Calculated properties

r2SCAN predicts that SiO2 (Cmcm) (remark: doubtful) has a mh* (harmonic average over directions) of 1.966 m_0. As measured, Rb2TeO3 (C2/m) has a volume of 22.73 Å³/atom (diffraction). PET-OMAD-S (machine-learned potential) predicts that Rb2TeO3 (C2/m) has a volume per atom of 23 Å³ per atom. PET-OMat-S (machine-learned potential) gives TiWSn6 (C2/m) (remark: without LO-TO splitting) a highest optical phonon frequency at Γ of 180 cm-1. PBEsol gives CoCuAl2 (P4/mmm) (at 10 GPa) an a of 2.797 angstrom, a cell parameter along the c axis of 5.828 angstrom, a density of 6.427 g cm⁻³, a mean nearest-neighbour (NN) spacing of 2.434 angstrom, a d_min(Al–first shell) of 2.411 angstrom and a longest center-to-vertex distance in the Al coordination polyhedron of 2.797 angstrom. PBE+SOC predicts that B11 TiCu has a calculated band-gap energy of 0.0 eV. PBE gives TaInS2 (P-6m2) a mean density of states in a window of roughly ±0.2 eV centred on EF of 0.314 states/eV per atom and a Fermi velocity averaged over the Fermi surface of 5.076 10⁵ m/s. rev-vdW-DF2 gives ordered PdSe1.5S0.5 (Pc) (at 2 GPa) a mean density of states in a window of roughly ±0.4 eV centred on EF of 0.561 states/eV per atom. HSE06@PBE predicts that ordered CdS0.5Se0.5 (R3m) has a calculated band-gap energy of 1.5 eV. PBEsol predicts that Ba3Ti2SnO9 (Pmm2) (+3% uniaxial strain along [010]) (remark: doubtful) has a mh* (harmonic average over directions) of 1.163 m_0. HSE06 predicts that TiV3O8 (Pmm2) has a total magnetic moment per atom of 0.2 μB per atom. PET-OMat-S (machine-learned potential) gives Zr3Te2S (R32) (-0.8% biaxial strain in the (0001) plane) an E_strained − E_unstrained of 1.349 meV per atom and an average in-plane normal stress (+ tensile, − compressive) of -1.236 GPa. PBE0@PBE predicts that AlIn2GaN4 (Cm) (+0.75% shear strain between [010] and [100]) has a calculated band-gap energy of 2.3 eV. SevenNet-l3i5 (machine-learned potential) predicts that Cd5ZnS5Se (P2) has an arithmetic mean of the Voigt and Reuss shear moduli of 16.13 GPa, a VRH-averaged elastic modulus E of 44.02 GPa, an isotropic Poisson ratio (VRH) of 0.365, a vL (polycrystal) of 4.025 km s⁻¹, a polycrystalline shear wave velocity of 1.858 km s⁻¹ and a Debye temperature ΘD from the average sound velocity of 211.2 K. PBE gives LiMg6InO8 (P4/mmm) (+1.5% biaxial strain in the (110) plane, other dimensions held) an E_strained − E_unstrained of 4.453 meV per atom and an average in-plane normal stress (+ tensile, − compressive) of 4.960 GPa. r2SCAN gives IrPt3GeSi3 (Pm) a mean density of states in a window of roughly ±0.2 eV centred on EF of 0.223 states/eV per atom. PBEsol gives a sheet of HfSnS4 an IP of 6.5 eV. PBE predicts that Pb2HgSe3 (P-3m1) has a density of 8.404 g cm⁻³, a mean nearest-neighbour (NN) spacing of 2.946 angstrom, an a of 8.456 angstrom, a cell parameter along the c axis of 5.436 angstrom and a mean radius of the first coordination shell around the lead site of 2.996 angstrom. PET-OMat-S (machine-learned potential) predicts that In2AlAsSb2 (P3m1) (+3% biaxial strain in the (0001) plane, other dimensions held) has an E_strained − E_unstrained of 17.82 meV per atom and an average in-plane normal stress (+ tensile, − compressive) of 2.779 GPa. PBEsol gives ordered In1.5Al0.5O3 (R3) (+0.75% uniaxial strain along [1-100]) an electron effective mass m* of 0.20 m_0. PBE+D3(BJ) predicts that HfTe2 (P-3m1) (-4.5% uniaxial strain along [1-100]) has a lowest zone-center optical phonon frequency (negative if imaginary) of 102.8 cm-1. r2SCAN+D3(BJ) gives AuO2F6 (P-1) (+1.5% biaxial strain in the (001) plane) (remark: doubtful: the average over energy may be far from the value at the Fermi level itself, and can even change the other way) a mean density of states in a window of roughly ±0.2 eV centred on EF of 0.725 states/eV per atom. MACE-MPA-0+D3(BJ) (machine-learned potential) gives BiSb3Pb4O14 (R-3m) (remark: without LO-TO splitting) a highest optical phonon frequency at Γ of 606 cm-1. PBE gives Ba2ZrTiO6 (P4/mmm) (+0.8% uniaxial strain along [001]) a calculated Eg^dir of 2.287 eV. PBEsol gives VO2 (Pnma) a total magnetic moment per atom of 0.3 μB per atom.